Relaxed structures from a DFT study of Ce on Ta's site in SrBi2Ta2O9 (Cmc21)

They can include metastable forms and reference structures, such as a clean host or a free molecule. Learned potentials proposed many of the starting structures, and made any amorphous part.

A periodic cell (Bi16CeO72Sr8Ta15, net moment 1 μB), relaxed in HSE06 with forces of up to 0.12 eV/Å left:
112
Lattice="0 0 -11.1166 0 11.1055 -5.5583 12.5713 -2.7764 0" pbc="T T T"
O 10.4 8.411 -15.548
O 1.683 8.418 -15.397
O 6.235 8.47 -15.097
O 12.527 3.913 -14.128
O 8.634 4.577 -14.11
O 3.911 7.336 -14.106
Ta 10.481 4.162 -14.001
Sr 12.557 6.899 -13.958
Ta 2.076 6.956 -14.023
Bi 7.547 6.762 -13.46
Bi 5.068 3.986 -13.441
Bi 5.013 9.486 -13.427
O 2.086 5.405 -12.86
O 10.409 2.686 -12.771
O 10.424 8.235 -12.754
O 1.718 2.668 -12.624
O 10.857 5.487 -12.621
O 1.651 8.154 -12.576
O 6.318 2.647 -12.32
O 6.328 5.416 -12.335
O 6.256 8.175 -12.316
O 8.659 0.965 -11.368
O 12.529 1.674 -11.396
O 3.934 3.813 -11.351
Ta 2.099 4.185 -11.278
O 8.634 6.594 -11.32
O 12.556 7.185 -11.326
O 3.925 9.237 -11.276
Sr 0.003 1.377 -11.218
Ta 10.508 1.379 -11.224
Sr 12.537 4.157 -11.192
Ta 10.485 6.937 -11.223
Ta 2.088 9.68 -11.221
Bi 7.547 -1.216 -10.658
Bi 5.138 1.617 -10.689
Bi 7.629 4.407 -10.688
Bi 5.001 7.124 -10.658
O 2.206 0.129 -10.234
O 2.098 5.692 -10.058
O 10.429 2.844 -9.975
O 10.481 8.408 -9.97
O 10.887 0.053 -9.853
O 1.574 2.964 -9.912
O 10.858 5.604 -9.855
O 1.623 8.383 -9.822
O 6.415 2.947 -9.562
O 6.325 0.14 -9.548
O 6.311 5.658 -9.528
O 6.27 8.431 -9.538
O 12.489 -1.728 -8.565
O 8.635 -1.003 -8.553
O 12.524 3.895 -8.575
O 8.652 4.585 -8.562
O 3.894 7.324 -8.562
Ce 2.162 1.407 -8.458
O 4.213 2.108 -8.511
Ta 2.054 6.944 -8.479
Ta 10.498 -1.393 -8.44
Sr 12.532 1.419 -8.412
Ta 10.485 4.178 -8.437
Sr 12.548 6.959 -8.432
Bi 7.635 1.113 -7.87
Bi 5.242 3.899 -7.881
Bi 7.569 6.781 -7.916
Bi 5.019 9.508 -7.888
O 2.177 -0.382 -7.275
O 10.438 2.679 -7.199
O 2.011 5.463 -7.241
O 10.497 8.236 -7.21
O 10.891 -0.066 -7.071
O 10.889 5.483 -7.068
O 1.618 8.23 -7.089
O 1.512 2.792 -6.953
O 6.318 -0.163 -6.757
O 6.331 5.426 -6.772
O 6.265 8.172 -6.766
O 6.419 2.638 -6.702
O 3.933 3.851 -5.961
O 8.662 0.931 -5.789
O 8.648 6.568 -5.826
O 12.563 7.19 -5.755
O 3.908 9.239 -5.844
Ta 10.494 1.386 -5.655
O 12.52 1.685 -5.668
Ta 2.093 4.172 -5.693
Ta 10.484 6.938 -5.664
Ta 2.074 9.674 -5.729
Sr 12.544 -1.395 -5.595
Sr 12.561 4.162 -5.639
Bi 7.552 -1.244 -5.121
Bi 5.109 1.538 -5.08
Bi 7.601 4.342 -5.053
Bi 5.016 7.126 -5.122
O 2.111 0.12 -4.508
O 2.099 5.691 -4.468
O 10.364 2.866 -4.419
O 10.866 0.052 -4.281
O 1.767 2.879 -4.269
O 10.857 5.611 -4.298
O 6.328 0.111 -4.001
O 6.299 2.916 -3.968
O 6.318 5.692 -3.989
O 8.646 -1.034 -2.984
O 0.017 1.158 -3.008
O 3.96 1.713 -3.012
Ta 10.49 -1.375 -2.882
Ta 2.112 1.383 -2.908
Sr 0.02 4.157 -2.884
Bi 7.598 1.159 -2.301
O 2.104 -0.183 -1.779
O 10.889 -0.072 -1.515
O 6.304 -0.14 -1.2

A periodic cell (Bi16CeO72Sr8Ta15, charge -1), relaxed in HSE06:
112
Lattice="0 0 -11.1166 0 11.1055 -5.5583 12.5713 -2.7764 0" pbc="T T T"
O 10.409 8.418 -15.544
O 1.683 8.431 -15.386
O 6.247 8.478 -15.115
O 12.529 3.926 -14.113
O 8.635 4.605 -14.091
O 3.909 7.342 -14.102
Ta 10.465 4.175 -13.997
Ta 2.079 6.96 -14.017
Sr 12.559 6.907 -13.944
Bi 5.072 3.986 -13.466
Bi 7.559 6.747 -13.471
Bi 5.028 9.496 -13.449
O 2.089 5.401 -12.859
O 10.411 2.691 -12.765
O 10.417 8.241 -12.747
O 1.706 2.66 -12.608
O 10.867 5.492 -12.612
O 1.655 8.145 -12.555
O 6.316 2.659 -12.353
O 6.325 5.421 -12.34
O 6.259 8.182 -12.327
O 8.66 0.97 -11.364
O 12.531 1.677 -11.394
O 3.932 3.817 -11.34
Ta 2.101 4.184 -11.273
O 8.638 6.582 -11.343
O 12.544 7.184 -11.308
O 3.931 9.268 -11.28
Sr 0.008 1.381 -11.195
Ta 10.506 1.383 -11.222
Sr 12.537 4.16 -11.183
Ta 10.484 6.939 -11.219
Ta 2.097 9.679 -11.217
Bi 7.574 -1.199 -10.671
Bi 5.108 1.591 -10.663
Bi 7.606 4.392 -10.699
Bi 5.041 7.128 -10.673
O 2.169 0.14 -10.247
O 2.092 5.698 -10.053
O 10.435 2.85 -9.972
O 10.464 8.411 -9.965
O 1.595 2.974 -9.89
O 10.896 0.063 -9.847
O 10.854 5.603 -9.844
O 1.631 8.389 -9.809
O 6.342 0.137 -9.571
O 6.368 2.956 -9.589
O 6.354 5.705 -9.558
O 6.268 8.469 -9.548
O 12.487 -1.716 -8.553
O 8.642 -0.981 -8.576
O 12.533 3.888 -8.553
O 8.646 4.567 -8.552
O 3.904 7.319 -8.558
O 4.243 1.852 -8.536
Ta 2.073 6.938 -8.471
Ta 10.499 -1.384 -8.431
Ce 2.206 1.399 -8.446
Sr 12.544 1.409 -8.393
Ta 10.481 4.175 -8.432
Sr 12.547 6.949 -8.426
Bi 7.579 1.172 -7.881
Bi 5.114 3.955 -7.947
Bi 7.57 6.763 -7.903
Bi 5.044 9.534 -7.91
O 2.129 -0.4 -7.28
O 10.424 2.678 -7.198
O 2.065 5.447 -7.232
O 10.469 8.235 -7.205
O 10.884 -0.061 -7.056
O 10.878 5.481 -7.06
O 1.626 8.221 -7.077
O 1.532 2.793 -6.937
O 6.313 -0.145 -6.775
O 6.35 5.445 -6.753
O 6.262 8.181 -6.78
O 6.35 2.686 -6.741
O 8.642 0.962 -5.791
O 3.914 3.789 -5.794
O 8.652 6.565 -5.792
O 12.555 7.188 -5.768
O 3.917 9.266 -5.835
O 12.499 1.7 -5.68
Ta 2.094 4.161 -5.664
Ta 10.489 6.944 -5.656
Ta 2.085 9.677 -5.729
Sr 12.538 -1.394 -5.598
Ta 10.486 1.397 -5.649
Sr 12.561 4.17 -5.626
Bi 5.049 7.129 -5.154
Bi 7.549 -1.196 -5.129
Bi 5.072 1.593 -5.125
Bi 7.555 4.371 -5.144
O 2.099 0.135 -4.517
O 2.069 5.698 -4.459
O 10.366 2.873 -4.407
O 10.862 0.057 -4.277
O 10.867 5.616 -4.286
O 1.687 2.879 -4.244
O 6.322 0.145 -4.009
O 6.279 2.932 -3.999
O 6.315 5.695 -3.993
O 12.569 -1.638 -2.995
O 8.645 -1.016 -2.995
O 3.931 1.747 -3.032
Ta 10.484 -1.376 -2.877
Ta 2.094 1.388 -2.908
Sr 0 4.179 -2.871
Bi 7.577 1.191 -2.331
O 2.104 -0.19 -1.79
O 10.89 -0.072 -1.507
O 6.332 -0.149 -1.231

A periodic cell (Bi16CeO72Sr8Ta15, net moment 1 μB), relaxed in HSE06:
112
Lattice="0 0 -11.1166 0 11.1055 -5.5583 12.5713 -2.7764 0" pbc="T T T"
O 10.425 8.403 -15.521
O 1.692 8.435 -15.381
O 6.253 8.469 -15.114
O 8.665 4.536 -14.163
O 12.563 3.941 -14.09
O 3.918 7.338 -14.105
Ta 10.497 4.173 -14.006
Ta 2.079 6.978 -13.995
Sr 12.567 6.929 -13.944
Bi 5.071 3.972 -13.483
Bi 7.546 6.75 -13.483
Bi 5.011 9.483 -13.449
O 2.099 5.407 -12.854
O 10.423 2.69 -12.77
O 10.42 8.255 -12.727
O 1.708 2.672 -12.602
O 10.86 5.487 -12.629
O 1.678 8.166 -12.548
O 6.306 2.652 -12.359
O 6.336 5.402 -12.357
O 6.267 8.176 -12.331
O 8.647 0.984 -11.365
O 12.531 1.672 -11.384
O 3.937 3.814 -11.335
Ta 2.104 4.192 -11.272
O 8.638 6.565 -11.347
O 12.54 7.167 -11.305
O 3.936 9.271 -11.278
Sr 0.007 1.383 -11.199
Ta 10.49 1.382 -11.233
Sr 12.546 4.167 -11.179
Ta 10.48 6.93 -11.215
Ta 2.103 9.689 -11.2
Bi 7.553 -1.21 -10.691
Bi 5.069 1.595 -10.693
Bi 7.606 4.382 -10.72
Bi 5.023 7.112 -10.672
O 2.152 0.144 -10.19
O 10.455 2.835 -9.955
O 2.086 5.7 -10.044
O 10.464 8.391 -9.953
O 10.875 0.049 -9.858
O 1.597 2.98 -9.884
O 10.852 5.588 -9.844
O 1.639 8.395 -9.802
O 6.313 0.136 -9.576
O 6.373 2.918 -9.593
O 6.347 5.682 -9.57
O 6.266 8.449 -9.556
O 8.625 -1.005 -8.585
O 4.195 1.869 -8.563
O 3.918 7.32 -8.578
O 12.482 -1.679 -8.519
Sr 12.503 1.438 -8.476
O 12.545 3.9 -8.521
O 8.643 4.554 -8.547
Ta 2.083 6.943 -8.458
Ta 10.471 -1.391 -8.443
Ce 2.169 1.442 -8.409
Ta 10.474 4.175 -8.429
Sr 12.556 6.956 -8.421
Bi 7.498 1.182 -7.963
Bi 5.122 3.972 -7.992
Bi 7.564 6.76 -7.906
Bi 5.029 9.535 -7.904
O 2.122 -0.357 -7.247
O 10.434 2.679 -7.174
O 2.12 5.466 -7.208
O 10.481 8.249 -7.189
O 10.833 -0.031 -7.051
O 10.875 5.491 -7.063
O 1.657 8.239 -7.072
O 1.377 2.917 -6.883
O 6.294 -0.144 -6.779
O 6.325 2.669 -6.788
O 6.335 5.446 -6.77
O 6.267 8.19 -6.78
O 3.966 3.763 -5.824
O 8.653 6.569 -5.793
O 12.563 7.181 -5.765
O 3.928 9.293 -5.822
O 8.547 1.055 -5.693
Ta 10.349 1.35 -5.676
O 12.568 1.637 -5.734
Ta 10.487 6.94 -5.659
Ta 2.093 9.702 -5.71
Sr 12.508 -1.421 -5.584
Ta 2.191 4.195 -5.632
Sr 0.007 6.993 -5.647
Bi 7.545 4.359 -5.161
Bi 5.049 7.134 -5.158
Bi 7.509 -1.24 -5.126
Bi 5.09 1.556 -5.139
O 2.091 0.139 -4.498
O 2.062 5.707 -4.461
O 10.576 2.819 -4.432
O 10.845 0.046 -4.309
O 10.887 5.606 -4.299
O 1.737 2.907 -4.238
O 6.299 0.111 -3.998
O 6.281 2.914 -4.018
O 6.314 5.685 -4.005
O 12.568 -1.613 -3.004
O 8.638 -1.033 -2.997
O 3.942 1.734 -3.02
Ta 10.476 -1.378 -2.877
Ta 2.104 1.401 -2.901
Sr 12.561 1.394 -2.857
Bi 7.564 1.184 -2.337
O 2.1 -0.161 -1.76
O 10.88 -0.062 -1.516
O 6.316 -0.146 -1.224

A periodic cell (Bi16CeO72Sr8Ta15, charge +1), relaxed in DD-RSH-CAM with forces of up to 0.10 eV/Å left:
112
Lattice="0 0 -11.1166 0 11.1055 -5.5583 12.5713 -2.7764 0" pbc="T T T"
O 10.426 8.378 -15.495
O 1.637 8.375 -15.429
O 6.203 8.591 -15.131
O 3.879 7.355 -14.157
O 12.513 3.952 -14.107
O 8.656 4.602 -14.148
Ta 10.515 4.181 -13.985
Ta 2.044 6.978 -14.028
Sr 0.014 9.727 -13.971
Bi 5.046 4.047 -13.412
Bi 7.583 6.767 -13.416
Bi 5.021 9.499 -13.43
O 2.035 5.498 -12.784
O 10.477 2.738 -12.717
O 10.456 8.285 -12.71
O 1.684 2.711 -12.632
O 10.858 5.529 -12.64
O 1.632 8.233 -12.611
O 6.232 2.562 -12.438
O 6.396 5.368 -12.372
O 6.176 8.107 -12.371
O 3.916 3.876 -11.465
O 8.709 0.941 -11.41
Ta 2.073 4.206 -11.273
O 0.003 4.423 -11.349
O 8.651 6.565 -11.332
O 12.534 7.162 -11.276
O 3.885 9.232 -11.316
Sr 0.041 1.383 -11.184
Ta 10.529 1.367 -11.221
Sr 12.54 4.15 -11.2
Ta 10.508 6.939 -11.199
Ta 2.046 9.668 -11.189
Bi 5.234 1.583 -10.827
Bi 7.608 -1.188 -10.716
Bi 7.694 4.448 -10.7
Bi 4.963 7.229 -10.693
O 2.102 0.009 -10.048
O 2.087 5.637 -9.974
O 10.925 0.038 -9.876
O 10.472 2.802 -9.939
O 1.731 2.911 -9.898
O 10.869 5.576 -9.873
O 10.474 8.38 -9.922
O 1.622 8.336 -9.831
O 6.481 0.258 -9.66
O 6.221 3.109 -9.744
O 6.354 5.707 -9.578
O 6.191 8.509 -9.592
O 8.684 -0.873 -8.598
O 8.679 4.581 -8.623
O 3.881 7.312 -8.551
O 12.508 -1.641 -8.535
O 12.536 3.882 -8.534
Ta 10.574 -1.382 -8.429
Ce 2.311 1.423 -8.407
Sr 0.006 4.165 -8.403
Ta 10.503 4.156 -8.428
Ta 2.044 6.93 -8.439
Sr 12.538 6.941 -8.434
Bi 5.126 4.329 -8.292
O 4.495 1.74 -8.038
Bi 7.688 0.978 -7.932
Bi 5.046 9.468 -7.895
Bi 7.652 6.742 -7.834
O 5.577 2.331 -7.35
O 10.427 2.71 -7.157
O 2.055 5.49 -7.152
O 10.475 8.271 -7.169
O 2.035 -0.228 -7.131
O 10.883 -0.038 -7.081
O 10.879 5.498 -7.09
O 1.613 8.261 -7.096
O 1.596 2.81 -6.97
O 6.413 5.274 -6.912
O 6.431 -0.291 -6.846
O 6.272 8.143 -6.788
O 8.66 0.915 -5.781
O 8.665 6.549 -5.843
O 12.532 7.185 -5.764
O 3.886 9.253 -5.826
O 12.48 1.66 -5.69
Ta 10.528 6.945 -5.654
Ta 2.067 9.671 -5.712
Sr 12.559 -1.394 -5.631
Ta 10.502 1.389 -5.637
O 3.874 3.763 -5.564
Sr 12.549 4.141 -5.648
Ta 2.098 4.152 -5.627
Bi 7.557 -1.153 -5.094
Bi 5.024 7.196 -5.075
Bi 4.901 1.663 -4.969
Bi 7.637 4.426 -5
O 2.074 0.037 -4.393
O 10.391 2.829 -4.362
O 1.989 5.645 -4.379
O 10.87 0.021 -4.29
O 1.619 2.818 -4.265
O 10.864 5.596 -4.316
O 6.27 2.965 -4.102
O 6.327 0.156 -3.979
O 6.398 5.8 -4.021
O 3.875 1.766 -3.057
O 12.569 -1.655 -2.977
Ta 10.501 -1.366 -2.867
O 8.662 -0.969 -2.935
Ta 2.012 1.394 -2.884
Sr 12.567 1.42 -2.89
Bi 7.615 1.119 -2.39
O 2.062 -0.096 -1.647
O 10.942 -0.049 -1.529
O 6.336 -0.136 -1.197

A periodic cell (Bi16CeO72Sr8Ta15, net moment 1 μB), relaxed in DD-RSH-CAM with forces of up to 0.15 eV/Å left:
112
Lattice="0 0 -11.1166 0 11.1055 -5.5583 12.5713 -2.7764 0" pbc="T T T"
O 10.429 8.371 -15.522
O 1.661 8.374 -15.436
O 6.207 8.522 -15.103
O 12.528 3.923 -14.135
O 8.657 4.563 -14.145
O 3.889 7.343 -14.134
Ta 10.506 4.163 -14.006
Sr 12.567 6.914 -13.986
Ta 2.061 6.956 -14.04
Bi 5.066 3.995 -13.387
Bi 7.55 6.756 -13.416
Bi 5.02 9.477 -13.373
O 2.047 5.45 -12.828
O 10.446 2.727 -12.742
O 10.868 5.51 -12.659
O 10.464 8.273 -12.725
O 1.643 8.193 -12.619
O 6.368 5.372 -12.357
O 6.271 2.602 -12.32
O 6.226 8.13 -12.324
O 8.684 0.973 -11.398
O 12.531 1.666 -11.408
O 3.906 3.831 -11.382
O 8.664 6.584 -11.364
Ta 2.073 4.184 -11.289
O 12.543 7.153 -11.318
O 3.902 9.252 -11.313
Sr 0.002 1.358 -11.241
Ta 10.529 1.376 -11.23
Sr 12.539 4.154 -11.218
Ta 10.512 6.933 -11.228
Ta 2.072 9.665 -11.224
Bi 5.166 1.642 -10.655
Bi 7.564 -1.196 -10.606
Bi 7.659 4.435 -10.628
Bi 5.016 7.122 -10.607
O 2.133 0.046 -10.151
O 1.575 2.928 -9.954
O 2.054 5.644 -10.023
O 10.896 0.033 -9.89
O 10.466 2.805 -9.949
O 10.857 5.575 -9.886
O 1.611 8.346 -9.853
O 10.498 8.371 -9.944
O 6.381 0.201 -9.571
O 6.355 3.028 -9.568
O 6.4 5.763 -9.574
O 6.235 8.488 -9.542
O 12.49 -1.701 -8.58
O 8.664 -0.992 -8.584
O 12.523 3.901 -8.579
O 8.672 4.578 -8.588
O 3.872 7.307 -8.586
Ce 2.166 1.417 -8.47
O 4.207 2.117 -8.48
Ta 2.042 6.94 -8.486
Sr 12.547 6.956 -8.452
Ta 10.526 -1.394 -8.445
Sr 12.534 1.419 -8.44
Ta 10.505 4.174 -8.44
Bi 7.565 6.793 -7.898
Bi 7.654 1.103 -7.812
Bi 5.217 3.844 -7.804
Bi 5.026 9.518 -7.838
O 2.09 -0.286 -7.194
O 10.469 2.708 -7.174
O 1.989 5.489 -7.214
O 10.521 8.27 -7.185
O 10.903 -0.043 -7.1
O 10.889 5.499 -7.1
O 1.61 8.247 -7.123
O 1.506 2.813 -6.985
O 6.367 -0.211 -6.773
O 6.348 5.398 -6.803
O 6.233 8.14 -6.782
O 6.393 2.594 -6.683
O 3.903 3.838 -5.953
O 3.883 9.249 -5.863
O 8.687 0.934 -5.802
O 8.666 6.561 -5.847
O 12.553 7.164 -5.77
Ta 10.52 1.381 -5.658
O 12.522 1.675 -5.676
Ta 2.068 4.163 -5.701
Sr 12.557 4.156 -5.661
Ta 10.49 6.931 -5.668
Ta 2.049 9.661 -5.738
Sr 12.554 -1.416 -5.624
Bi 7.559 -1.227 -5.068
Bi 5.024 7.149 -5.082
Bi 5.097 1.543 -5.007
Bi 7.6 4.343 -4.994
O 2.061 0.052 -4.446
O 10.408 2.826 -4.392
O 2.063 5.643 -4.435
O 10.884 0.024 -4.314
O 1.737 2.841 -4.306
O 10.867 5.587 -4.326
O 6.36 0.145 -4.002
O 6.268 2.949 -3.958
O 6.352 5.733 -4.007
O 8.67 -1.025 -3.006
O 0.008 1.161 -3.016
O 3.926 1.694 -3.04
Ta 10.509 -1.376 -2.888
Ta 2.082 1.383 -2.915
Sr 0.017 4.166 -2.904
Bi 7.603 1.158 -2.255
O 2.056 -0.13 -1.717
O 10.901 -0.05 -1.549
O 1.7 2.696 -1.546
O 6.333 -0.166 -1.206

A periodic cell (Bi16CeO72Sr8Ta15, charge -1), relaxed in DD-RSH-CAM with forces of up to 0.12 eV/Å left:
112
Lattice="0 0 -11.1166 0 11.1055 -5.5583 12.5713 -2.7764 0" pbc="T T T"
O 10.441 8.383 -15.522
O 1.663 8.4 -15.422
O 6.211 8.528 -15.119
O 12.528 3.933 -14.126
O 8.664 4.605 -14.115
O 3.879 7.343 -14.132
Ta 10.485 4.178 -14.003
Sr 12.568 6.918 -13.965
Ta 2.054 6.962 -14.028
Bi 5.074 3.984 -13.411
Bi 7.571 6.734 -13.424
Bi 5.028 9.481 -13.394
O 2.048 5.441 -12.834
O 10.442 2.727 -12.742
O 10.457 8.271 -12.724
O 1.688 2.685 -12.641
O 10.878 5.513 -12.643
O 1.639 8.179 -12.591
O 6.289 2.623 -12.361
O 6.364 5.385 -12.345
O 6.228 8.14 -12.333
O 8.682 0.979 -11.386
O 12.529 1.666 -11.403
O 3.902 3.833 -11.375
O 8.667 6.583 -11.366
Ta 2.077 4.186 -11.284
O 12.54 7.161 -11.308
O 3.899 9.255 -11.31
Sr 0.005 1.371 -11.215
Ta 10.52 1.38 -11.229
Sr 12.538 4.155 -11.207
Ta 10.506 6.934 -11.222
Ta 2.074 9.669 -11.214
Bi 7.585 -1.187 -10.613
Bi 5.127 1.607 -10.612
Bi 7.627 4.409 -10.644
Bi 5.041 7.138 -10.62
O 2.116 0.074 -10.189
O 10.468 2.818 -9.954
O 2.049 5.662 -10.03
O 10.898 0.048 -9.876
O 1.589 2.949 -9.929
O 10.86 5.582 -9.87
O 10.498 8.379 -9.946
O 1.611 8.359 -9.832
O 6.385 0.187 -9.579
O 6.35 3.001 -9.598
O 6.396 5.747 -9.561
O 6.23 8.512 -9.552
O 12.475 -1.696 -8.572
O 8.669 -0.987 -8.6
O 4.236 1.892 -8.565
O 12.527 3.891 -8.563
O 8.672 4.561 -8.574
O 3.871 7.312 -8.586
Ce 2.198 1.405 -8.454
Ta 2.048 6.933 -8.477
Ta 10.521 -1.385 -8.434
Sr 12.542 1.411 -8.418
Ta 10.501 4.173 -8.436
Sr 12.547 6.952 -8.444
Bi 5.112 3.939 -7.91
Bi 5.044 9.529 -7.856
Bi 7.59 1.167 -7.821
Bi 7.577 6.756 -7.845
O 2.076 -0.332 -7.213
O 10.456 2.706 -7.174
O 2.022 5.473 -7.211
O 10.504 8.267 -7.182
O 10.89 -0.045 -7.084
O 10.887 5.496 -7.09
O 1.612 8.234 -7.105
O 1.524 2.811 -6.963
O 6.35 -0.187 -6.782
O 6.394 5.407 -6.756
O 6.229 8.146 -6.785
O 6.322 2.649 -6.745
O 3.886 9.267 -5.858
O 8.669 0.964 -5.807
O 3.883 3.792 -5.822
O 8.682 6.567 -5.811
O 12.553 7.173 -5.787
Ta 10.506 1.391 -5.652
O 12.5 1.686 -5.693
Ta 2.072 4.159 -5.671
Ta 10.51 6.94 -5.66
Ta 2.06 9.665 -5.738
Sr 12.546 -1.406 -5.619
Sr 12.557 4.159 -5.645
Bi 7.552 -1.188 -5.073
Bi 5.068 1.606 -5.066
Bi 7.557 4.383 -5.104
Bi 5.047 7.144 -5.101
O 2.064 0.08 -4.467
O 10.407 2.836 -4.384
O 2.036 5.667 -4.432
O 10.876 0.035 -4.308
O 1.673 2.853 -4.275
O 10.882 5.598 -4.314
O 6.356 0.188 -4.015
O 6.24 2.979 -4.006
O 6.356 5.743 -4.002
O 3.901 1.74 -3.055
O 12.567 -1.63 -3.01
O 8.674 -1.019 -3.021
Ta 10.503 -1.376 -2.884
Ta 2.072 1.389 -2.911
Sr 0.001 4.182 -2.89
Bi 7.583 1.183 -2.278
O 2.061 -0.147 -1.745
O 10.897 -0.054 -1.536
O 6.365 -0.183 -1.236

A periodic cell (Bi16CeO72Sr8Ta15, net moment 1 μB), relaxed in DD-RSH-CAM with forces of up to 0.11 eV/Å left:
112
Lattice="0 0 -11.1166 0 11.1055 -5.5583 12.5713 -2.7764 0" pbc="T T T"
O 10.463 8.368 -15.492
O 1.666 8.38 -15.44
O 6.23 8.507 -15.118
O 8.689 4.531 -14.181
O 3.887 7.321 -14.154
O 12.557 3.954 -14.096
Ta 10.512 4.178 -14.017
Ta 2.052 6.971 -14.027
Sr 0.013 9.722 -13.975
Bi 5.084 3.987 -13.427
Bi 7.558 6.745 -13.424
Bi 5.01 9.462 -13.396
O 2.053 5.466 -12.808
O 1.693 2.714 -12.652
O 10.463 2.732 -12.747
O 10.865 5.52 -12.668
O 10.457 8.298 -12.694
O 1.667 8.222 -12.616
O 6.286 2.624 -12.365
O 6.374 5.372 -12.359
O 6.235 8.133 -12.343
O 8.666 1.009 -11.399
O 12.531 1.658 -11.392
O 3.914 3.832 -11.367
O 8.661 6.572 -11.362
Ta 2.084 4.189 -11.286
O 12.533 7.133 -11.301
O 3.901 9.258 -11.315
Sr 0.005 1.373 -11.23
Ta 10.506 1.381 -11.241
Sr 12.545 4.157 -11.22
Ta 10.506 6.923 -11.219
Ta 2.076 9.665 -11.2
Bi 5.098 1.61 -10.655
Bi 7.642 4.408 -10.658
Bi 7.569 -1.211 -10.622
Bi 5.025 7.109 -10.609
O 2.073 0.037 -10.087
O 2.042 5.64 -10
O 10.872 0.036 -9.894
O 10.488 2.803 -9.938
O 1.588 2.933 -9.941
O 10.856 5.558 -9.878
O 10.508 8.349 -9.925
O 1.612 8.338 -9.84
O 6.356 0.179 -9.583
O 6.371 2.956 -9.598
O 6.377 5.705 -9.562
O 6.234 8.478 -9.557
O 8.651 -1.02 -8.618
O 4.209 1.915 -8.596
O 8.668 4.542 -8.578
O 3.884 7.296 -8.608
O 12.466 -1.64 -8.532
Sr 12.512 1.428 -8.514
O 12.537 3.894 -8.523
Ta 2.056 6.934 -8.466
Sr 12.556 6.969 -8.451
Ta 10.502 -1.392 -8.442
Ce 2.179 1.455 -8.427
Ta 10.496 4.169 -8.436
Bi 5.149 3.956 -7.976
Bi 7.493 1.169 -7.908
Bi 7.573 6.768 -7.844
Bi 5.043 9.544 -7.845
O 2.07 5.503 -7.165
O 10.517 8.294 -7.162
O 2.039 -0.232 -7.126
O 10.846 0.007 -7.074
O 10.45 2.707 -7.15
O 10.873 5.51 -7.1
O 1.644 8.265 -7.116
O 1.433 2.92 -6.931
O 6.313 -0.184 -6.792
O 6.31 2.645 -6.794
O 6.38 5.426 -6.76
O 6.246 8.166 -6.781
O 3.9 9.306 -5.851
O 3.964 3.801 -5.805
O 8.678 6.591 -5.818
O 12.554 7.157 -5.79
O 8.552 1.056 -5.7
Ta 10.343 1.352 -5.679
O 12.539 1.644 -5.705
Ta 2.191 4.172 -5.657
Sr 12.567 4.215 -5.678
Ta 10.51 6.943 -5.667
Ta 2.07 9.688 -5.726
Sr 12.54 -1.433 -5.619
Bi 7.51 -1.226 -5.065
Bi 5.087 1.574 -5.074
Bi 7.546 4.37 -5.119
Bi 5.058 7.133 -5.106
O 2.047 0.037 -4.401
O 10.596 2.792 -4.413
O 1.995 5.638 -4.423
O 10.844 0.024 -4.345
O 1.72 2.853 -4.293
O 10.895 5.59 -4.333
O 6.314 0.139 -3.998
O 6.259 2.953 -4.017
O 6.347 5.722 -4.001
O 3.912 1.721 -3.058
O 12.564 -1.592 -3.018
O 8.66 -1.052 -3.037
Ta 10.496 -1.375 -2.894
Ta 2.08 1.404 -2.912
Sr 12.565 1.397 -2.877
Bi 7.573 1.186 -2.282
O 2.053 -0.088 -1.679
O 10.879 -0.036 -1.555
O 6.345 -0.166 -1.226
